Crystal	Space group	System	Theory	Remark	Result	observed
lanthanum scandate	P6̄m2, No. 187	-	GW (G0W0 from PBE)	-	calculated minimum direct energy gap 3.439 eV	LaScO3 (Pnma): band gap 6.0 eV (onset of optical conductivity)
scheelite-type BaMoO4	I41/a	at 6 GPa	DFT-PBEsol	doubtful	hole effective mass m_h* harmonically averaged over directions 2.651 m_0	-
B2 ruthenium aluminide	Pm3̄m, No. 221	+1.6% uniaxial strain along [110]	DFT-PBEsol	-	electronic DOS in a window of about ±0.2 eV centered on the Fermi energy 0.778 states/eV per atom; Fermi velocity averaged over the Fermi surface 5.635 10⁵ m/s; Drude plasma energy ħω_p averaged over directions 7.839 eV; orientation-averaged ρλ product 5.543 10⁻¹⁶ Ω m²; ΔE vs. the undeformed cell 3.208 meV atom⁻¹; uniaxial stress σ (positive in tension) 4.780 GPa	-
perovskite potassium zinc fluoride	-	-	PBE0@PBE	-	calculated bandgap 7.20 eV	-
PtSiZr	F4̄3m, No. 216	-	PET-OMAD-S (machine-learned potential)	-	formation energy -1.06 eV per atom	-
Cu₂GaInO₄	R3̄m, No. 166	-	PET-OMat-S+D3(BJ) (machine-learned potential)	-	C44 16.02 GPa; ν (Hill average) 0.376; longitudinal wave velocity of the polycrystalline aggregate 5.465 km s⁻¹; transverse elastic wave velocity in the polycrystal 2.438 km s⁻¹; Debye temperature from elastic constants 352.9 K	-
AlBP2	P3m1	-	PBEsol on HSE06 bands with spin–orbit coupling	-	hole mobility in the ab plane at 300 K 329.8 cm2/V·s; hole mobility μ_h along [001] at 300 K 150.8 cm2/V·s; hole mobility along the stress direction at 300 K 329.8 cm2/V·s; average μ_h normal to the stress axis at 300 K 240.3 cm2/V·s	-
c-boron nitride	-	-1% biaxial strain in the (111) plane	HSE06@PBE	-	calculated bandgap 5.85 eV	unstrained BN (zincblende, F-43m): band gap 6.4 eV (300 K)